DFT results

Compound	Symmetry	Case	Theory	Remark	Result	experiment
Li3YSc2S3Te3	P31m	+1.6% biaxial strain in the (10-10) plane	LDA (VWN)	-	calculated smallest valence-to-conduction band gap at the same k-point 1.328 eV	-
FeRuSc2	P4/mmm	-	PET-OMat-S (machine-learned potential)	-	ΔHf -0.26 eV/atom	-
CaSn2Te3	Immm	-	PET-OMat-S (machine-learned potential)	-	GH 21.37 GPa; E_VRH 54.10 GPa; Hill-averaged Poisson ratio 0.266; vL (polycrystal) 3.488 km/s; vt (polycrystal) 1.970 km/s; ΘD (elastic) 203.0 K	-
GeSi5C6	Pmm2	-	r²SCAN	-	cell volume per atom 10.6 A^3/atom	-
AgNaS	Cmme	-	LDA	-	GH 6.08 GPa; E_VRH 17.22 GPa; Hill-averaged Poisson ratio 0.417; vL (polycrystal) 3.265 km/s; vt (polycrystal) 1.232 km/s	-
Al3Co2Rh	P4/mmm	-	PBEsol+SOC	-	net spin moment 0.04 μB per atom	-
AuGaSe2	I-42d	-	r²SCAN+D3(BJ)-ATM	-	cell volume per atom 24.3 A^3/atom	-
CdHg2Se3	Cmc21	-	MACE-MPA-0+D3(BJ) (machine-learned potential)	-	ΔHf -0.32 eV/atom	-
Mg3Pd4In2	P-3m1	on the lattice of Mg3Pd4Al2	BEEF-vdW	-	calculated energy gap 0.00 eV	-
As3B7P2Sb2	R3m	-	PET-MAD-S 1.6 (machine-learned potential)	-	GH 111.6 GPa; E_VRH 261.7 GPa; c11 292.3 GPa; c12 61.17 GPa; c13 40.51 GPa; c33 329.5 GPa	-
Pd2SrZr	P4/mmm	-1.5% (001) biaxial strain, out-of-plane dimension fixed	HSE06	doubtful	average electron speed at the Fermi level 4.889 10⁵ m/s	-
BiGe2SbSe5	R3m	-	vdW-DF3-opt1	-	ΔHf -0.25 eV/atom	-
AuLiNb	Cmme	at 6 GPa	PBEsol	-	lowest optical-branch frequency at the BZ center (negative for an imaginary mode) 49.65 cm^-1	-
LiGeNO	Pmmn	-	RS-DDH	-	calculated energy gap 3.81 eV	-
Ag2CrS4Ti	P2/m	lattice fixed to that of Na2TiCrS4	PBEsol+DMFT	-	maximum long-time d-shell magnetic moment in the paramagnetic phase 3.466 Bohr magnetons; largest instantaneous d-shell magnetic moment 3.648 Bohr magnetons	-
ordered Cd0.5Zn0.5Te	Pmc21	-	Stillinger-Weber (force field)	-	cell volume per atom 31.1 A^3/atom	-
Cd2MgSSe2	P3m1	-	r²SCAN	-	cell volume per atom 21.3 A^3/atom	-
BaGaPtZn2	I4mm	-	PBEsol	-	B0 69 GPa	-
AlB2N3	Imm2	-	evGW@r²SCAN	-	calculated smallest valence-to-conduction band gap at the same k-point 5.271 eV	-
CMo2N3Ta2	Pm	-	MACE-MPA-0 (machine-learned potential)	-	cell volume per atom 10.6 A^3/atom	-
Al2Mg2Sr	I4/mmm	lattice fixed to that of SrMg2In2	PBEsol	-	⟨dNN⟩ 3.024 Å; average nearest-neighbor distance at the 4-coordinate Al site 2.871 Å	-
At2GdH	P63/mmc	-	rVV10	-	largest atomic spin magnetic moment 6.819 Bohr magnetons	-
Ba3Hf2S2Se6Sr	C2	-	PBEsol	-	GH 13.02 GPa; E_VRH 34.36 GPa; Γ-point frequency of the computational cell's topmost phonon branch 349.1 cm^-1; E_mix (ref. Ba3SrHf2S8 and Ba3SrHf2Se8, both C2) -17.22 meV/atom; Hill-averaged Poisson ratio 0.320; vL (polycrystal) 3.047 km/s	-
LaY3	P-6m2	lattice fixed to that of LaSc3	r²SCAN+SOC	-	calculated energy gap 0.00 eV	-
InGa3As2P2	Amm2	-	PBEsol	-	Γ-point frequency of the computational cell's topmost phonon branch 338.0 cm^-1	-
Ca4Po3Te	Pm-3m	+2.4% (001) biaxial strain	r²SCAN	-	static dielectric constant ε0 13.9	-
Al3TaTi2	P2/m	-	HSE06	-	cell volume per atom 16.1 A^3/atom	-
hexagonal FeGe	P6/mmm	ε_[1-100] = -3.6%, uniaxial	HSEsol	without LO-TO splitting	ω_max(Γ) 354 cm^-1	unstrained FeGe (cubic B20, P213): highest zone-centre phonon 290 cm⁻¹ (single crystal, far-infrared reflectivity)
Y2AsTe	R-3m	-	HSE06	-	ΔHf -1.76 eV/atom	-
OsPdBi	F-43m	-	PET-OMat-S (machine-learned potential)	without LO-TO splitting	ω_max(Γ) 170 cm^-1	-
K3SeTaTe3	R3m	ε_[1-100] = +1.6%, uniaxial	PBEsol	-	calculated smallest valence-to-conduction band gap at the same k-point 1.258 eV	-
fluorite CaF2	-	[110] axis strained by +2%, remaining dimensions unchanged	HSE06	-	calculated energy gap 9.28 eV	unstrained CaF2 (Fm-3m): band gap 12.0 eV (approximate value)